DFT results

formula  symmetry  system  method  remark  result  lab value
GdAlO3 perovskite  Pnma  -  r2SCAN+rVV10  -  enthalpy of formation -3.66 eV/atom  formation enthalpy = -1785 kJ/mol (perovskite, 298 K)
β-Ga2O3  C2/m  -  optB86b-vdW  -  K0 163 GPa  bulk modulus = 202 GPa (β)
fluorite-type BaF₂  -  -  BEEF-vdW  -  K0 49 GPa  bulk modulus = 58.06 GPa (298 K, ultrasonic)
CeRu₄Sb₁₂  Im3̄  -  r2SCAN+rVV10  in its own antiferromagnetic order  net magnetization 0.00 μB per atom  -
scheelite-type CaMoO₄  I4₁/a  -  rVV10  -  isotropic shear modulus 39.3 GPa; polycrystalline elastic modulus E 102 GPa; orientation-averaged Poisson's ratio 0.298; C11 147 GPa; C12 64.3 GPa; C13 52.7 GPa  shear modulus = 40 GPa (tetragonal, single crystal, 298 K, Hill average of single-crystal constants, adiabatic, ultrasonic pulse), Young's modulus = 103 GPa, Poisson's ratio = 0.29, C11 = 145 GPa (tetragonal 4/m, single crystal), C12 = 66.4 GPa (tetragonal, single crystal, 298 K), C13 = 44.6 GPa (single crystal)
melilite-type Sr₂MgSi₂O₇  -  -  BLYP  -  lattice constant a 8.142 angstrom; c-axis length 5.274 angstrom  a = 8.01, c = 5.164 Å (powder X-ray diffraction)
AgGaTe2  I-42d  -  MS2  -  average volume per atom 29.9 A^3/atom  volume = 29.51 Å³/atom (diffraction)
AlB2-type LuB₂  -  based on the r2SCAN crystal structure  RPA  -  cohesive energy per atom 5.73 eV/atom  -
Al₂Mo₃O₁₂  P2₁/c  -  BLYP  -  enthalpy of formation -2.52 eV/atom  -
FeSi-type OsSi  -  -  r²SCAN  -  enthalpy of formation -0.39 eV/atom  formation enthalpy = -65.2 kJ/mol (298 K)
zinc-blende GaSb  F4̄3m  -  r²SCAN  -  vL 4.24 km s⁻¹  longitudinal speed of sound = 4.26 km/s (298 K)
rock-salt LiBr  Fm3̄m  -  AM05  -  long-wavelength transverse optical (TO) phonon frequency 157 1/cm  zone-centre TO phonon = 170.9 cm⁻¹ (300 K)
cubanite (CuFe₂S₃)  Pnma  -  r²SCAN  -  enthalpy of formation -0.57 eV/atom  -
Cs₂HgSe₂  Pbam  -  r²SCAN  -  average volume per atom 41.8 A^3/atom  volume = 39.83 Å³/atom (100 K, diffraction)
B1 NbC  -  -  optB88-vdW  -  isotropic shear modulus 203 GPa; polycrystalline elastic modulus E 497 GPa; orientation-averaged Poisson's ratio 0.224; C11 659 GPa; C12 121 GPa; C13 121 GPa  shear modulus = 167 GPa (average shear modulus), Young's modulus = 580 GPa, Poisson's ratio = 0.22 (cubic, 293 K), C11 = 620 GPa (rock salt, single crystal), C12 = 200 GPa (rock salt, single crystal)
monazite-type SrSeO₄  -  -  LDA  -  average volume per atom 13.7 A^3/atom  volume = 14.52 Å³/atom (diffraction)